formula; space group; system; experiment; functional; remark; result
La2SbSe; R-3m, rhombohedral; -; -; SevenNet-0 (machine-learned potential); -; volume per atom 32 A^3/atom
NbMoN2; R-3m, rhombohedral; -; -; DFT-r2SCAN; -; "cell parameter a 3.137 Å; lattice parameter c 14.70 Å; theoretical density 8.624 g/cc; average nearest-neighbor distance ⟨dNN⟩ 2.185 Å; shortest Mo–neighbor distance in the first coordination shell 2.191 Å; maximum first-shell bond length around molybdenum 2.191 Å"
Pb2ScBiO6; R-3, rhombohedral; -; -; DFT-r2SCAN; -; volume per atom 14 A^3/atom
SbSe2; R-3m, rhombohedral; -; -; r²SCAN+D3(BJ); -; volume per atom 27 A^3/atom
HfMoSeTe3; P-6m2; -; -; DFT-HSE06; -; D(E) averaged from about 0.4 eV below to about 0.4 eV above EF 0.205 states/eV per atom
RbUO3Cl; P21/m, monoclinic; uniaxial strain ∥ [100]: +1%; unstrained RbUO3Cl (P21/m): volume 20.88 Å³/atom (296 K, diffraction); r²SCAN+SOC; -; volume per atom 21 A^3/atom
MgZrAu; P-62m, hexagonal; using the MgZrPd cell parameters; -; DFT-r2SCAN; -; B0 134 GPa
LuAg2; P6/mmm, hexagonal; -; -; DFT-HSE06; -; "elastic stiffness coefficient c13 35.83 GPa; elastic stiffness coefficient c33 89.04 GPa; elastic stiffness coefficient c44 18.21 GPa; Poisson's ratio (Voigt–Reuss–Hill average) 0.366; polycrystalline longitudinal elastic wave velocity vl 3.123 km s⁻¹; shear sound speed (polycrystalline) 1.436 km s⁻¹"
Nb5CuAl4; P4/mmm, tetragonal; (110) biaxial strain, ε∥ = +1.6%, ε⊥ = 0; -; DFT-r2SCAN; -; "average nearest-neighbor distance ⟨dNN⟩ 2.816 Å; shortest Cu–neighbor distance in the first coordination shell 2.777 Å; maximum first-shell bond length around copper 2.832 Å"
DyCu2Si2; I4/mmm; -; ordered moment 8.3 μB (for Dy); PBEsol+SOC; -; largest atomic spin magnetic moment 4.565 Bohr magnetons
ScAgNiGa; F-43m; -; -; DFT-PBEsol; -; volume per atom 15 A^3/atom
CrFe5Tl2; I4/mmm, tetragonal; -; -; DFT-PBEsol; -; "theoretical density 11.13 g/cc; average nearest-neighbor distance ⟨dNN⟩ 2.473 Å; cell parameter a 4.343 Å; average Tl-site bond length (14 nearest neighbors) 2.895 Å"
C6H6Br2As2O; P-1, triclinic; -; -; rVV10; -; conduction-band effective mass 1.83 m_0
InCoS2; P63/mmc, hexagonal; -; -; DFT-HSE06; -; theoretical bandgap energy 0.0 eV
TaNbAs2P2; Pm, monoclinic; -; -; SevenNet-l3i5 (machine-learned potential); -; formation enthalpy -0.6 eV atom⁻¹
Ni2InSn3; P42/mcm; -; -; BEEF-vdW; doubtful: it includes the strain energy of another functional's geometry; energy relative to the Pn-3m ordering 5.846 meV per atom
B-tantalum pentoxide; -; -; Ta2O5 (phase not stated): formation enthalpy -489 kcal/mol (298 K); DFT-PBEsol; -; formation enthalpy -2.9 eV atom⁻¹
Rh8Cu; I4/mmm, tetragonal; sheared by +3% between the [001] and [100] axes; -; SevenNet-l3i5 (machine-learned potential); -; "E_strain 5.580 meV per atom; shearing stress 4.249 GPa"
TaMoRh8; Cmmm, orthorhombic; -1% biaxial strain parallel to (001); -; DFT-r2SCAN; -; "maximum first-shell bond length around rhodium 2.742 Å; strain perpendicular to the (001) plane 1.100 %"
Ga; Pm-3n; -; Ga (Cmcm): volume 18.68 Å³/atom (257 K, diffraction); DFT-r2SCAN; -; volume per atom 18 A^3/atom
CrSn2O6; P42/mnm, tetragonal; uniaxial strain ∥ [110]: -0.8%; -; DFT-HSE06; -; net magnetization 0.2 μB per atom
ScIn2SiS2; C2/c, monoclinic; under 4 GPa; -; PET-OMat-S (machine-learned potential); -; volume per atom 21 A^3/atom
orthorhombic calcium zirconate; -; +1.6% biaxial strain parallel to (010); unstrained CaZrO3 (Pnma): volume 12.87 Å³/atom (diffraction); DFT-r2SCAN; -; volume per atom 13 A^3/atom
ScCo2C; P6222, hexagonal; uniaxial strain ∥ [1-100]: +1.2%; -; SevenNet-0 (machine-learned potential); -; "E_strain 0.393 meV per atom; stress along the uniaxial loading direction (positive for tension) 0.902 GPa"
SrLi2SiTe4; P-421m, tetragonal; -; -; PET-OMAD-S (machine-learned potential); -; formation enthalpy -0.6 eV atom⁻¹
Pb7SSe4Te2; R-3m, rhombohedral; -; -; PET-OMat-S (machine-learned potential); without LO-TO splitting; ω_max(Γ) 185 cm^-1
PdSeBr; C2/m, monoclinic; -; -; rev-vdW-DF2; doubtful; directionally averaged hole effective mass (harmonic mean) 2.000 m_0
Sc5Co4Pd; P4/mmm, tetragonal; -; -; MACE-MPA-0 (machine-learned potential); -; formation enthalpy -0.5 eV atom⁻¹
MgHg2Te3; P-3m1, trigonal; -; -; BLYP; -; formation enthalpy -0.4 eV atom⁻¹
Ru2As2TeSe; P-1, triclinic; under 2 GPa; -; WC; -; theoretical min. direct gap 0.921 eV
InAl2As3; Imm2, orthorhombic; uniaxial ε_[001] = +2%, ε⊥ = 0; -; DFT-PBEsol; without LO-TO splitting; ω_max(Γ) 342 cm^-1
Sc8BiSbTe6; Fmm2, orthorhombic; uniaxial ε_[010] = +2%, ε⊥ = 0; -; DFT-HSE06; -; D(E) averaged from about 0.4 eV below to about 0.4 eV above EF 0.469 states/eV per atom